We ran MACE-MPA-0 (machine-learned potential) on orthorhombic Mg2SbAsO6 (space group #63) and found that its V/N is 13.5 Å³/atom.

When tetragonal AlNi2AgO4 (space group #121) (+2.4% biaxial strain parallel to (110)) is calculated with PBEsol, the V/N is 11.7 Å³/atom.

When tetragonal Pd2SrP4 (space group #139) is calculated with PBEsol, the V/N is 19.0 Å³/atom.

We ran PBEsol on InHfIr2 (space group I4/mmm) and found that its V/N is 16.6 Å³/atom.

When monoclinic zinc molybdate (+3% [001] uniaxial strain) is calculated with r2SCAN+D3(BJ)-ATM, the V/N is 10.9 Å³/atom. Experiment gives unstrained ZnMoO4 (P-1) a volume of 14.27 Å³/atom (diffraction).

We ran PBEsol on cubic InCdLi2 (space group #216) and found that its V/N is 18.5 Å³/atom.

We ran PET-MAD-S 1.6 (machine-learned potential) on orthorhombic Ga3InPSb3 (space group #38) and found that its V/N is 28.2 Å³/atom.

When monoclinic ZrCdGeO5 (space group #15) is calculated with HISS, the V/N is 14.2 Å³/atom.

We ran r²SCAN on rhombohedral GaAl3YSr (space group #160) and found that its V/N is 21.3 Å³/atom.

We ran r²SCAN on SrZrO3 (space group Imma) and found that its V/N is 13.9 Å³/atom. In experiments on SrZrO3 (Pnma), the volume is 13.79 Å³/atom (diffraction).

We ran PET-OMat-S (machine-learned potential) on monoclinic Sn3Ge3S2Te4 (space group #8) and found that its V/N is 28.6 Å³/atom.

When Mg3Zn2Te5 (space group I-4m2) is calculated with r²SCAN, the V/N is 31.7 Å³/atom.

When CaBiO2Cl (space group P21/m) is calculated with LDA, the V/N is 18.9 Å³/atom.

When monoclinic InSbTe2 (space group #12) is calculated with HSEsol, the V/N is 30.7 Å³/atom.

We ran PBEsol on hexagonal Cu2Ni3La (space group #191) and found that its V/N is 14.2 Å³/atom.

When Hg2ZnCd3Se6 (space group P1) is calculated with Stillinger-Weber (force field), the V/N is 27.0 Å³/atom.

When monoclinic Sn2MoHfS8 (space group #12) (pressure: 1 GPa) is calculated with r2SCAN+SOC, the V/N is 22.6 Å³/atom.

When orthorhombic AgBaGe3 (space group #42) is calculated with HSE06, the V/N is 23.0 Å³/atom.

We ran SCAN+rVV10 on hexagonal PbIr (space group #194) and found that its V/N is 20.4 Å³/atom. When PbIr (P63/mmc) is measured, the volume is 19.21 Å³/atom (diffraction).

When Ga3BN2P2 (space group P3m1) is calculated with vdW-DF-cx, the V/N is 13.9 Å³/atom.

We ran PBEsol on Fe3Ge (space group Pm-3m) (+0.8% biaxial strain in the (001) plane) and found that its V/N is 11.5 Å³/atom. In the lab, unstrained Fe3Ge (P63/mmc) shows a volume of 12.21 Å³/atom (diffraction).

We ran AM05 on LaCoAl5 (space group P4/mmm) (at 3 GPa) and found that its V/N is 17.5 Å³/atom.

We ran HSE12 on tetragonal Al2In2PAs3 (space group #115) and found that its V/N is 24.8 Å³/atom.

We ran LDA on rutile germanium dioxide (-1% [110] uniaxial strain) and found that its V/N is 9.1 Å³/atom. When unstrained GeO2 (P42/mnm) is measured, the volume is 9.23 Å³/atom (diffraction).